DFT results

- Sn₄BiAs₂ (tin bismuth arsenide) [P1]: GGA-PBEsol a-axis length 7.106 Å, lattice parameter b 7.302 Å, lattice parameter c 8.426 Å, density ρ 6.620 g/cm3, mean distance to the closest neighbouring atom 2.750 Å
- Eu2MgH6 [P-3m1]: GGA-PBEsol a-axis length 5.292 Å, lattice parameter c 3.992 Å, density ρ 5.732 g/cm3, mean distance to the closest neighbouring atom 2.044 Å [measured: a = 5.506, c = 4.101 Å (joint refinement of neutron and synchrotron powder diffraction)]
- RhLi₇ intermetallic [Fm-3m], +3.38% shear deformation between [001] and [110]: HSE12s theoretical energy gap 0.00 eV
- Mg2Zn2S3Te [R3m]: r²SCAN ΔE_f -1.08 eV/atom
- Cd₂SnHg₃Te₆ (cadmium tin mercury telluride) [Cm], at p = 2 GPa: r²SCAN a-axis length 14.23 Å, lattice parameter b 4.280 Å, lattice parameter c 12.14 Å, density ρ 8.512 g/cm3, mean distance to the closest neighbouring atom 2.986 Å, shortest bond length from Sn to its first coordination sphere 2.998 Å
- PtBi₂ (platinum dibismuthide) [C2/m]: HSE electronic density of states near the Fermi level (within about 0.2 eV) 0.302 states/eV per atom
- MnPt₄CoNi₃ intermetallic [Imm2], +3% (001) biaxial strain, out-of-plane dimension fixed: HSE net spin moment 1.17 μB per atom
- Na2Al2As3 [P21/c], -1.2% biaxial strain in the (010) plane: GGA-PBEsol mean atomic volume 22.0 Å^3/atom [measured: unstrained Na2Al2As3 (P21/c): volume = 22.70 Å³/atom (diffraction)]
- chalcopyrite CuTlTe₂: r²SCAN electronic density of states near the Fermi level (within about 0.2 eV) 0.082 states/eV per atom
- ordered Hf₀.₂₅Zr₀.₇₅S₂ [C2/m], +3.6% shear deformation between [010] and [100]: r²SCAN+D3(BJ) E(ε) − E(0) 1.380 meV/atom, shear stress τ 0.539 GPa
- ordered PbSnSe₀.₅S₁.₅ [Cmmm], uniaxial [001] strain of -0.5%: HSE theoretical energy gap 0.00 eV
- Na₂PdS₂ (sodium palladium sulfide) [Cmc2₁]: GGA-PBEsol theoretical direct gap E_g,dir 1.399 eV